Zn2Pt2IrNiTa2 (C222) by CHGNet 0.3.0 (machine-learned potential) (remark: without LO-TO splitting) → top zone-centre optical mode 150 cm^-1
Ge5Sn3C6 (Cm) by GGA-PBEsol (remark: without LO-TO splitting) → top zone-centre optical mode 1314 cm^-1
CsKSe (P42/mmc), on the lattice of CsRbSe by PET-OMat-S (machine-learned potential) (remark: without LO-TO splitting) → top zone-centre optical mode 106 cm^-1
Cu4Ti3 (I4/mmm), -1% biaxial strain in the (001) plane by r2SCAN meta-GGA (remark: without LO-TO splitting) → top zone-centre optical mode 326 cm^-1
CrBa2SbO6 (C2/m), on the lattice of Sr2CrSbO6 by PET-OMat-S (machine-learned potential) (remark: without LO-TO splitting) → top zone-centre optical mode 784 cm^-1
ThNa2As2 (P-3m1), on the lattice of Na2ThP2 by r2SCAN meta-GGA (remark: without LO-TO splitting) → top zone-centre optical mode 221 cm^-1
Hf2GaBi3 (P-4m2) by PET-MAD-S 1.6 (machine-learned potential) (remark: without LO-TO splitting) → top zone-centre optical mode 161 cm^-1
Ru3W (Cmmm), on the lattice of WMo3 by PET-MAD-S 1.6 (machine-learned potential) (remark: without LO-TO splitting) → top zone-centre optical mode 150 cm^-1
La2Cd (Cmcm) by r2SCAN meta-GGA (remark: without LO-TO splitting) → top zone-centre optical mode 106 cm^-1
LuKS2 (R-3m) by SOGGA (remark: without LO-TO splitting) → top zone-centre optical mode 282 cm^-1; vs measured: highest zone-centre phonon 287 cm⁻¹ (single crystal, 300 K, Raman)
BaCu2Al (R-3m) by r2SCAN meta-GGA (remark: without LO-TO splitting) → top zone-centre optical mode 314 cm^-1
Zr2Zn (P63/mmc) by MACE-MPA-0 (machine-learned potential) (remark: without LO-TO splitting) → top zone-centre optical mode 162 cm^-1